| Crystal | Symmetry | Method | Remark | Result | experimental value |
|---|---|---|---|---|---|
| Ba₂HfGeO₆ | Fm3̄m, cubic | HSE | - | magnetic moment 0.00 μ_B/atom | - |
| Na₁₂(CN₂)₅ | C2/m, monoclinic | r²SCAN+rVV10 | - | ΔHf -0.53 eV per atom | - |
| BiAsO3 | P21212 | r²SCAN | - | bulk modulus 23 GPa | - |
| Sr₂Al₉ | R3̄c, rhombohedral | r²SCAN | - | mass density 2.88 g/cm^3; cohesive energy 3.45 eV per atom; density of states at the Fermi level 0.234 per eV per atom | - |
| marcasite-type CoSe₂ | - | r²SCAN | - | atomic volume 17.4 A^3/atom | CoSe2 (Pa-3): volume = 16.76 Å³/atom (diffraction) |
| Hf₁₆Ti₆IrNbO₄₈ | Cmmm, orthorhombic | r²SCANh | - | computed Eg (with SOC) 1.90 eV; mass density 8.17 g/cm^3; energy above the lowest-energy combination of other phases 61 meV/atom | - |
| Sr₁₇O₁₆(O₂) | P6̄m2, hexagonal | a learned potential, on slabs that it relaxed and DFT didn't | - | weighted surface energy ⟨γ⟩ from the Wulff construction (slabs optimised with an ML potential, not with DFT) 0.95 J/m²; area fraction of the dominant facet family in the Wulff shape (MLIP-relaxed slabs, no DFT relaxation) 36 %; equilibrium morphology flatness from MLFF-optimised slabs without DFT re-optimisation 1.18; equilibrium morphology elongation (slabs optimised with an ML potential, not with DFT) 1; sphericity of the equilibrium crystal shape from slabs relaxed with a machine-learning potential rather than DFT 0.94 | - |
| GaAl₃As₄ (100) surface | P4̄3m, cubic | r²SCAN | on (100), N next to Al, H to As | DFT-r2SCAN reaction barrier for NH₃ dissociation from the adsorbed molecular precursor 0.68 eV; NH₃ dissociation TS energy (r2SCAN) -0.61 eV; r2SCAN energy of NH₃ fragments coadsorbed on neighboring sites -1.22 eV | - |
| BaNiP2O7 | P-1 | r²SCAN+U | - | computed band-gap energy 3.91 eV | - |
| LuScC | C2/m, monoclinic | r²SCAN | - | bulk modulus 80 GPa | - |
| ZrTiSi₄ | Amm2, orthorhombic | r²SCAN | - | modulus of rigidity (G) 107 GPa; Young modulus 252 GPa | - |
| CuInSi₂P₄ | I4̄, tetragonal | r²SCAN | - | computed band-gap energy 1.17 eV | - |